Simulation summary

- tetragonal CuSrO2, +1.2% uniaxial strain along [110]: PBEsol volume 13.0 Å³ per atom
- kesterite SnZnAgCuS4: PBEsol volume 20.8 Å³ per atom
- Ir2MoTa (#65): r2SCAN volume 15.3 Å³ per atom
- scandium(III) sulfide (Sc2S3) (#15): PBEsol volume 20.5 Å³ per atom
- C15 Cr2Nb: HISS volume 13.4 Å³ per atom [measured: volume 14.13 Å³/atom (diffraction)]
- AlBNP (Pmm2), -1% biaxial strain in the (010) plane: r2SCAN+D4 volume 10.9 Å³ per atom
- TiTa4VC6 (#164): PET-OMAD-S (machine-learned potential) volume 10.4 Å³ per atom
- HgCdZn2S3Se (#6): MACE-MPA-0 (machine-learned potential) volume 24.1 Å³ per atom
- Ca2FeCo3Si4 (C222): rVV10 volume 15.3 Å³ per atom
- ScInS3 (P21/m), +1.5% uniaxial strain along [010]: PET-OMat-S+D3(BJ) (machine-learned potential) volume 23.7 Å³ per atom
- Ba3SrCd2Sb4 (Cm): r2SCAN volume 37.3 Å³ per atom
- Bi2Se2IBr (Pm): LDA volume 31.7 Å³ per atom
- YZnMg (#189): WC volume 22.8 Å³ per atom
- HfO2 (Pca21), -4.5% uniaxial strain along [001]: r2SCAN volume 10.7 Å³ per atom [measured: unstrained HfO2 (P21/c): volume 11.53 Å³/atom (diffraction)]
- Al2RuHf (#216): PET-MAD-S 1.6 (machine-learned potential) volume 15.7 Å³ per atom
- BaSbO2Cl (#63): PBEsol volume 20.3 Å³ per atom [measured: volume 20.63 Å³/atom (diffraction)]
- Ge4Sn2S4TeSe (#8): HSEsol volume 22.8 Å³ per atom
- 10H-silicon carbide (#156), -0.5% biaxial strain in the (10-10) plane: PET-OMat-S (machine-learned potential) volume 10.4 Å³ per atom [measured: unstrained SiC (P3m1): volume 10.34 Å³/atom (diffraction)]
- RhY2Si2 (#127): r2SCAN volume 19.1 Å³ per atom
- AgIr2Ru3 (#156): MACE-MPA-0 (machine-learned potential) volume 14.6 Å³ per atom
- Ca2PI (P-3m1): vdW-DF-cx volume 29.6 Å³ per atom [measured: Ca2PI (R-3m): volume 29.75 Å³/atom (diffraction)]
- CoFeMn2Y2Ge4 (#21): PBEsol volume 15.8 Å³ per atom
- AgBr3 (#166): r2SCAN0 volume 31.7 Å³ per atom
- ordered WSe1.5Te0.5 (#156), +1.5% biaxial strain in the (0001) plane: rVV10 volume 23.1 Å³ per atom